DFT results

- CuSn2Sb3 in Cc: DFT (PBEsol) atomic volume 31.2 Å³/atom
- MnFePtNi in Pmmm, at 3 GPa: DFT (PBEsol) atomic volume 12.2 Å³/atom
- Ti2S in P63/mmc: GFN1-xTB (tight binding) atomic volume 16.7 Å³/atom; vs experimental value: Ti2S (Pnnm): volume 14.72 Å³/atom (diffraction)
- rhombohedral Cs2SrTe2O8 in R-3m: DFT (PBEsol) atomic volume 19.1 Å³/atom
- Ca2RhZnO6 in C2/m, at 10 GPa: PET-OMat-S (machine-learned potential) atomic volume 11.1 Å³/atom
- rhombohedral In3Ga3PAs5 in R3, uniaxial [0001] strain of +1%: DFT (r2SCAN) atomic volume 25.3 Å³/atom
- tetragonal ErAgTe2 in P-421m: DFT (PBEsol) atomic volume 28.3 Å³/atom
- cubic Fr2TeCl6 in Fm-3m: LAK atomic volume 33.1 Å³/atom